Simulation summary

Q: What does HSE06@PBE give for thortveitite-type In2Ge2O7 (C2/m) (at 1.5 GPa)?
A: The computed Eg (direct) is 3.865 eV.
When In2Ge2O7 (C2/m) at ambient pressure is measured, the band gap is 4.43 eV.

Q: What does HSEsol give for strontium titanium trioxide (Amm2) (pressure: 6 GPa)?
A: The computed Eg (direct) is 3.627 eV.
In experiments on SrTiO3 (perovskite, Pm-3m) at ambient pressure, the smallest direct gap is 3.75 eV (ellipsometry).

Task: estimate the rev-vdW-DF2 result for hafnium(IV) oxide (Pca2_1).
Answer: electron band mass 1.79 m_0

Task: estimate the r²SCAN+SOC result for PbGe7 (P3m1) (+2% [0001] uniaxial strain).
Answer: electronic DOS in a window of about ±0.2 eV centered on the Fermi energy 0.135 states/eV per atom

Q: What does PBEsol give for NbMoN2 (P-3m1)?
A: The density is 8.844 g/cm^3, the average nearest-neighbor distance ⟨dNN⟩ is 2.178 Å, the lattice parameter along the a axis is 2.867 Å, the c-axis lattice parameter is 5.721 Å and the ⟨d⟩ from the Nb site to its 6 NNs is 2.208 Å.

Q: What does mBJ give for Sn2Ge2SSe3 (Pm) (+1.8% [010]/[001] shear strain)?
A: The electron band mass is 0.25 m_0.

Q: What does GFN1-xTB (tight binding) give for 1T-titanium(IV) selenide (pressure: 3 GPa) (remark: doubtful: it relaxed to a cell whose proportions differ from the given one's by over 8%; without LO-TO splitting)?
A: The highest optical phonon frequency at Γ is 268 cm⁻¹.

Q: What does PBEsol give for InScO3 (P6_3/mmc)?
A: The electron band mass is 0.29 m_0.

Q: What does PBE give for KYCu2O4 (Amm2) (remark: doubtful)?
A: The largest atomic spin magnetic moment is 0.182 μB.

Task: estimate the WC result for half-Heusler titanium nickel stannide (F-43m).
Answer: computed band gap 0.46 eV

Q: What does SevenNet-l3i5+D3(BJ) (machine-learned potential) give for zincite (zinc monoxide) (biaxially strained by -0.8% in the (0001) plane) (remark: without LO-TO splitting)?
A: The highest optical phonon frequency at Γ is 535 cm⁻¹.
When ZnO (P63mc) is measured, the highest zone-centre phonon is 552 cm⁻¹ (the silent B1 mode, at 10 K, by inelastic neutron scattering, on a single crystal).

Task: estimate the PET-MAD-S 1.6 (machine-learned potential) result for beta-trisilicon tetranitride (initialized in the P63 phase).
Answer: energy relative to the I-43d phase -93.16 meV/atom

Task: estimate the PBE result for SnGeSi2O8 (P2/m).
Answer: computed Eg (direct) 2.122 eV

Q: What does PET-MAD-S 1.6 (machine-learned potential) give for hafnium(IV) sulfide (Pa-3)?
A: The ΔEf is -1.58 eV atom⁻¹.

Q: What does LDA give for a sheet of PtZrTiS6?
A: The VBM depth below vacuum is 6.32 eV.

Q: What does LDA give for Swarts reagent (Fm-3m)?
A: The cell volume per atom is 10.5 Å3/atom.
In experiments on SbF3 (Ama2), the volume is 16.76 Å³/atom (diffraction).

Q: What does r²SCAN+rVV10 give for In4AlP5 (R3m) (-1% [0001] uniaxial strain)?
A: The hole effective mass (harmonic mean over directions) is 0.230 m_0.

Q: What does PBE0@PBE give for Ba2YTaF12 (C222)?
A: The computed Eg (direct) is 8.127 eV.

Task: estimate the PET-OMat-S (machine-learned potential) result for Pd3Ni5Si8 (Cm) (-1.5% [001] uniaxial strain).
Answer: cell volume per atom 13.2 Å3/atom

Task: estimate the LAK result for Pt6GeSi (P4/mmm) (pressure: 1.5 GPa).
Answer: computed band gap 0.00 eV

Q: What does LDA give for Ga4P2AsSb (Cm) (remark: doubtful: the gap is so narrow that the bands may be inverted)?
A: The electron band mass is 0.06 m_0.

Q: What does PBE give for hexagonal GdH3O3 (biaxially strained by -1% in the (0001) plane)?
A: The lattice parameter along the a axis is 6.351 Å, the c-axis lattice parameter is 3.648 Å, the density is 5.429 g/cm^3, the average nearest-neighbor distance ⟨dNN⟩ is 1.187 Å, the shortest Gd nearest-neighbour distance is 2.470 Å and the longest Gd–neighbour distance in the first coordination sphere is 2.821 Å.
In the lab, unstrained GdH3O3 (P63/m) shows a = 6.345, c = 3.63 Å and a density of 5.56 g/cm³.

Task: estimate the PET-OMat-S (machine-learned potential) result for GaAlAsSb (R3m).
Answer: elastic constant C44 28.37 GPa

Q: What does MACE-MPA-0 (machine-learned potential) give for titanium monoaluminide (P-6m2) (biaxially strained by -2% in the (0001) plane)?
A: The total energy per atom referenced to zero strain is 8.634 meV/atom and the avg. in-plane stress (+ = tension) is -4.428 GPa.